Computed values

monoclinic ordered In0.5Ga1.5Al2NP3 (Cm), +1.2% [100]/[010] shear strain; r²SCAN; elastic strain energy: 0.340 meV atom⁻¹; shear stress: 0.477 GPa
β-cristobalite silicon dioxide (I-42d); Vashishta (force field); atomic volume: 14.5 Å^3/atom; vs measured: SiO2 (P3221): volume = 12.54 Å³/atom (diffraction)